When Cd4HgS2Te2Se [Cm] is calculated with GGA-PBEsol, the average volume per atom is 29.1 Å3/atom.
When BiCaSbO₆ [P312, No. 149] is calculated with HSE, the calculated bandgap is 3.37 eV.
When the (0001) surface plane of V₃Zn₃Al intermetallic [P6₃/m, No. 176] (film 6.5 angstroms in thickness) is calculated with GGA-PBEsol, the surface energy is 1.86 J/m2.
When Sb substituting for P in CdSiP2 [I-42d] (1 in 16) is calculated with DFT-LDA (remark: doubtful: it includes the strain energy of another functional's geometry), the ΔE_sub is 0.96 eV.
When a mercury dopant on a gallium site (Hg_Ga) in Y₅Ir₂Ga intermetallic [Fmmm, No. 69] (1 out of 4) is calculated with r2SCAN+SOC (remark: doubtful: it includes the strain energy of another functional's geometry), the ΔE_sub is -0.28 eV.
When Bi substituting for Ge in Sc3GeS2 [P-3m1] (1 in 4) is calculated with HISS, the electronic density of states near the Fermi level (within about 0.4 eV) is 0.286 states/eV per atom.
We ran r2SCAN+rVV10 on a phosphorus dopant on a copper site (P_Cu) (site 2 of 2) in kesterite ZnCu₂GeTe₄ (1 out of 8) and found that its calculated gap between the highest occupied and lowest unoccupied levels is 0.000 eV.
When Sr6Te2SeI6 [C2/m] is calculated with rev-vdW-DF2, the average volume per atom is 40.6 Å3/atom.
When the (101̄0) surface plane of dimolybdenum carbide [P3̄1m, No. 162] (film 18.0 angstroms in thickness) is calculated with r²SCAN, the work function φ is 4.40 eV. When Mo2C (phase not stated) is measured, the work function is 4.74 eV.
We ran optB86b-vdW on magnesium peroxide [Pa3̄, No. 205] and found that its calculated maximum bandgap in the neighbourhood of the Fermi energy is 4.018 eV and its calculated gap between the highest occupied and lowest unoccupied levels is 4.018 eV. Measurements on MgO2 (Pa-3) find an optical gap of 4.41 eV (nanostructure, UV-Vis absorption).
When Ga₇As₅Sb₂ [R3m, No. 160] is calculated with r²SCAN, the a-axis lattice constant is 4.105 Å and the lattice parameter c is 70.41 Å.
When Zn₂GeTe₄ [I4̄2m, No. 121] is calculated with HSE, the a-axis lattice constant is 6.163 Å, the lattice parameter c is 11.55 Å, the density ρ is 5.402 g cm⁻³, the average nearest-neighbor distance is 2.618 Å and the minimum nearest-neighbour distance is 2.600 Å.
When the (100) surface of Ir8Co [I4/mmm] (8.0 Å film) is calculated with r²SCAN, the electronic density of states near the Fermi level (within about 0.2 eV) is 1.105 states/eV per atom, the spin polarization P close to the Fermi level is -3.15 % and the largest local spin magnetic moment μ_spin is 1.969 Bohr magnetons.
We ran PBEsol+DMFT on the titanium tantalum boride Ti₂TaB₆ [P3̄1m, No. 162] and found that its max. long-lived d moment (PM state) is 0.030 Bohr magnetons and its maximum short-time (τ = 0) d-shell moment is 1.555 Bohr magnetons.
When a neutral tin vacancy (V_Sn) (next to 4 C) in Sn₃Si₃C₄Ge₂ [Cm, No. 8] (36-site supercell) is calculated with r²SCAN, the electronic density of states near the Fermi level (within about 0.4 eV) is 0.255 states/eV per atom.
We ran DFT-LDA on Ge substituting for As in Ba4As [Pm-3m] (25% Ge) (remark: doubtful) and found that its electronic density of states near the Fermi level (within about 0.4 eV) is 1.292 states/eV per atom.
We ran r²SCAN on Zr substituting for Cr (12-fold site) in Cr [Pm-3n] (1 in 32) and found that its ΔE_sub is 2.48 eV.
When the (111) surface plane of titanium antimonide Ti₃Sb [Pm3̄m, No. 221] (film 4.7 angstroms in thickness) is calculated with DFT-LDA, the calculated bandgap is 0.00 eV. Experimentally, bulk Ti3Sb (Pm-3n) has a band gap of 0 eV (a metal, no gap).
We ran GGA-PBEsol on HfTa2Zr3GaBi2 [Amm2] and found that its average volume per atom is 20.9 Å3/atom.
We ran r²SCAN on PtV₃S₇Te [R3m, No. 160] and found that its magnetization M is 0.27 μB/atom.
We ran BLYP on the barium palladium copper silicide BaPdCuSi [R3m, No. 160] (remark: doubtful: it includes the strain energy of another functional's geometry) and found that its formation energy per atom is -0.43 eV/atom.
When the (101̄0) surface plane of Sc₆RuGa₂ intermetallic [P6̄2m, No. 189] (film 13.2 angstroms in thickness) is calculated with HSE12, the work function φ is 3.22 eV.
When SnPb₃TeSSe₂ [C2/m, No. 12] is calculated with SCAN (remark: doubtful: it includes the strain energy of another functional's geometry), the formation energy per atom is -0.48 eV/atom.
When Sb substituting for Sn in SnGe3 [I-42d] (1 in 8) is calculated with r²SCAN, the electronic density of states near the Fermi level (within about 0.4 eV) is 0.144 states/eV per atom.